[GGA-PBEsol] TiMnV4Mo2 (Pmmn), -1.6% biaxial strain in the (001) plane: DOS within ~0.4 eV of EF = 1.069 states/eV per atom, strain energy = 5.859 meV atom⁻¹, average in-plane normal stress (+ tensile, − compressive) = -4.245 GPa
[rev-vdW-DF2] ordered VS0.8Se1.2 (P3m1), -3.6% uniaxial strain along [1-100], other dimensions held: DOS within ~0.4 eV of EF = 0.643 states/eV per atom, strain energy = 12.76 meV atom⁻¹, uniaxial stress (tension positive) = -6.279 GPa
[HSE] HfMo6P4 (P-6m2), at 1.5 GPa: DOS within ~0.4 eV of EF = 0.471 states/eV per atom
[vdW-DF-C09] Au9CuAg2 (Cmmm), at 16 GPa: DOS within ~0.4 eV of EF = 0.250 states/eV per atom
[PBEsol+SOC] Mn4HgO5 (I4/m), spins alternating (001) planes: DOS within ~0.4 eV of EF = 0.295 states/eV per atom, largest on-site spin moment = 4.264 Bohr magnetons, largest orbital moment magnitude on any atom = 0.002 Bohr magnetons
[r²SCAN] InBSbAs (Pmm2): DOS within ~0.4 eV of EF = 0.150 states/eV per atom
[TM] V3As2 (P4/m): DOS within ~0.4 eV of EF = 0.704 states/eV per atom, degree of spin polarisation around EF = 8.92 %, largest on-site spin moment = 1.233 Bohr magnetons
[HSE] Ti8Ir3Ag (P4/mmm), on the lattice of Ti8Co3Ag: DOS within ~0.4 eV of EF = 0.333 states/eV per atom
[v2-sregTM] HgPbF6 (P-3): DOS within ~0.4 eV of EF = 0.162 states/eV per atom
[LAK] MnAl12 (Im-3), -1.5% biaxial strain in the (001) plane: DOS within ~0.4 eV of EF = 0.251 states/eV per atom
[rVV10] TaNbWMo (Imm2): DOS within ~0.4 eV of EF = 0.755 states/eV per atom
[SCAN] HfTa2TiO8 (P2/m): DOS within ~0.4 eV of EF = 0.287 states/eV per atom, degree of spin polarisation around EF = 69.86 %, largest on-site spin moment = 0.949 Bohr magnetons
[HSE] Fe8Si (I4/mmm), no spin: DOS within ~0.4 eV of EF = 0.484 states/eV per atom
[r²SCAN] Hf3Co2Ni2Si5 (Pmm2), at 4 GPa: DOS within ~0.4 eV of EF = 0.537 states/eV per atom
[HSE] FePd8Cu2 (C2/m), +2% biaxial strain in the (001) plane, other dimensions held: DOS within ~0.4 eV of EF = 0.401 states/eV per atom, degree of spin polarisation around EF = -48.39 %, largest on-site spin moment = 3.892 Bohr magnetons
[MGGAC] Sr9Cd4Bi9 (Pbam): DOS within ~0.4 eV of EF = 0.278 states/eV per atom
[r²SCAN] Ti2VIr2CoAl2 (I222): DOS within ~0.4 eV of EF = 0.239 states/eV per atom, degree of spin polarisation around EF = 16.85 %, largest on-site spin moment = 2.176 Bohr magnetons, E − E(P-4m2 order, 100% unlike pairs) = 46.52 meV atom⁻¹
[OFR2] Fe11Si (Cmmm), no spin: DOS within ~0.4 eV of EF = 1.569 states/eV per atom, energy relative to the ferromagnetically initialized state = 271.9 meV per Fe atom
[HSE] La3Ni2O7 (I4/mmm): DOS within ~0.4 eV of EF = 0.078 states/eV per atom, degree of spin polarisation around EF = 100 %, largest on-site spin moment = 1.456 Bohr magnetons [experiment: La3Ni2O7 (Cmcm): ordered moment = 0.66 μB (powder, for Ni, 4 K, muon spin rotation)]
[DFT-LDA] In3Ga3PSb5 (Pmm2): DOS within ~0.4 eV of EF = 0.403 states/eV per atom
[WC] TaNbZn4Tl2 (P4/mmm), +1% biaxial strain in the (110) plane, other dimensions held: DOS within ~0.4 eV of EF = 0.327 states/eV per atom
[DFT-LDA] Mn5FeC2 (Pmn2_1), at 6 GPa: DOS within ~0.4 eV of EF = 1.129 states/eV per atom
[DFT-LDA] HfZr3STe7 (P3m1), at 4.5 GPa: DOS within ~0.4 eV of EF = 0.340 states/eV per atom
[GGA-PBEsol] ordered Ta0.5Nb0.5Mo6 (R-3), +1.5% biaxial strain in the (0001) plane: DOS within ~0.4 eV of EF = 0.564 states/eV per atom, strain energy = 8.939 meV atom⁻¹, average in-plane normal stress (+ tensile, − compressive) = 5.954 GPa
[rSCAN] Pt5SSe4Te5 (P3m1), -0.5% biaxial strain in the (0001) plane: DOS within ~0.4 eV of EF = 0.347 states/eV per atom
[GGA-PBEsol] VCrB2 (Cm): DOS within ~0.4 eV of EF = 0.546 states/eV per atom, relative energy vs. C2/m ordering = -2.385 meV atom⁻¹
[r²SCAN] Y2MnPt9 (I4/mmm), on the lattice of Sc2MnPt9: DOS within ~0.4 eV of EF = 0.675 states/eV per atom, degree of spin polarisation around EF = 9.46 %, largest on-site spin moment = 4.202 Bohr magnetons
[PBEsol+D3(BJ)] LaInSe2 (Pm): DOS within ~0.4 eV of EF = 0.093 states/eV per atom
[r2SCAN-L] Ag2Zn5Al (Pbam), +1% biaxial strain in the (010) plane: DOS within ~0.4 eV of EF = 0.302 states/eV per atom
[GGA-PBEsol] MgMnRu4Ga2 (P4/mmm), P4/mmm order with 100% unlike pairs: DOS within ~0.4 eV of EF = 0.865 states/eV per atom, degree of spin polarisation around EF = 11.39 %, largest on-site spin moment = 2.480 Bohr magnetons
[GGA-PBEsol] Ba2LuWO6 (P4/mmm), P4/mmm order with 67% unlike pairs: DOS within ~0.4 eV of EF = 0.292 states/eV per atom, relative energy vs. Fm-3m ordering = 49.12 meV atom⁻¹
[r2SCAN+SOC] UAuSb2 (P4/nmm), +1% biaxial strain in the (001) plane: DOS within ~0.4 eV of EF = 0.711 states/eV per atom, largest on-site spin moment = 2.357 Bohr magnetons, largest orbital moment magnitude on any atom = 1.770 Bohr magnetons